hexagonal Ba25Ra7O32 (P-6m2) / r²SCAN / shallow-donor binding energy in the hydrogenic effective-mass approximation 27.2 meV / aB* of a hydrogen-like donor 11.7 Å / static dielectric constant for point-charge screening 22.4
monoclinic ZrMg3Ca6Li2S12 (C2/m) / DD-RSH-CAM with spin-orbit coupling / theoretical E_gap 3.42 eV
tetragonal TiAlLaSrO6 (P4bm) / r²SCAN / enthalpy of formation -3.53 eV/atom
monoclinic Hf4CsO7N (Cm) / r²SCAN / total magnetic moment per atom 0.00 Bohr magnetons per atom
hexagonal Ta3Ca2N6 (P6_3/mcm), (0001) surface / r²SCAN (remark: perhaps lowered by a distortion) / γ_surf 0.62 J m⁻²
antifluorite rubidium monoxide (Fm-3m) / r²SCAN+rVV10 / enthalpy of formation -1.12 eV/atom [lab value: formation enthalpy = -339 kJ/mol, or -1.17 eV/atom (298 K)]
Ca2MgTaO5F (Pc) / r²SCAN (remark: without LO-TO splitting) / highest phonon wavenumber at q = 0 (without LO–TO splitting) 816 1/cm
hexagonal Al2ScTe4 (P6_3mc), (0001) surface / r²SCAN+rVV10 / γ_surf 0.13 J m⁻²
CsAuTe (Pmma) / HSEsol / volume per atom 39.0 Å³/atom [lab value: volume = 39.55 Å³/atom (diffraction)]
hexagonal In2Mo2TiC2 (P6_3/mmc) / r²SCAN / ρ_calc 8.08 g/cc / decomposition energy (negative if stable) 24 meV per atom / cohesive energy (E_coh) 5.50 eV/atom / density of states at the Fermi level 0.42 per eV per atom
orthorhombic Al5O3N3 (Pmm2) / DD-RSH-CAM / theoretical DD-RSH-CAM Eg(min. direct) − Eg(fundamental) 0.03 eV
tetragonal Ru2USi2 (I4/mmm) / r²SCAN (remark: the magnetic order is undecided) / total magnetic moment per atom 0.47 Bohr magnetons per atom
orthorhombic Zn2LiF5 (Cmcm) / r²SCAN / enthalpy of formation -2.70 eV/atom
cubic Ni6Dy3Si2 (Im-3m) / r²SCAN / bulk modulus B0 131 GPa
monoclinic AcCa2PI4 (P2_1/m) / r²SCAN / total magnetic moment per atom 0.00 Bohr magnetons per atom
orthorhombic Cs2Mg2NH2Br5 (Amm2) / r²SCAN+rVV10 / enthalpy of formation -1.54 eV/atom
monoclinic ZrHf2LuN5 (Cm) / r²SCAN / shear modulus 71 GPa / Young's modulus (Y) 184 GPa
LiAgHgGeSe4 (I-4) / HSE06 with spin-orbit coupling / offset of the lowest direct bandgap above the fundamental bandgap (HSE06 hybrid functional with spin–orbit interaction) 0.00 eV / HSE06 band gap reduction due to spin-orbit coupling 0.11 eV
monoclinic Ca3SrN2F2 (P2/c) / DD-RSH-CAM / theoretical electronic band gap from the dielectric-dependent range-separated hybrid DD-RSH-CAM 3.71 eV
monoclinic gadolinium tantalate (GdTaO4) (C2/c) / HSE06 / theoretical minimum direct band gap 5.83 eV
orthorhombic TaNaN2 (Pna2_1) / r²SCAN / ρ_calc 6.20 g/cc / decomposition energy (negative if stable) 7 meV per atom / cohesive energy (E_coh) 5.76 eV/atom
triclinic sodium metaphosphate (NaPO3) (P-1) / r²SCAN / theoretical E_gap 6.03 eV
trigonal dysprosia (Dy2O3) (P-3m1) / r²SCAN / crystal elongation from the Wulff construction 1 / equilibrium crystal shape (ECS) flatness 1.16 / relative area of the most exposed facet family in the Wulff construction 62 % / surface energy weighted by Wulff facet area fractions 1.10 J m⁻² / energy of formation for a particle 5 nanometres in size -3.743 eV/atom / sphericity Ψ of the equilibrium particle shape 0.90
ZnUO4 (Cmmm), (100) surface / r²SCAN / E_vac − E_VBM 7.21 eV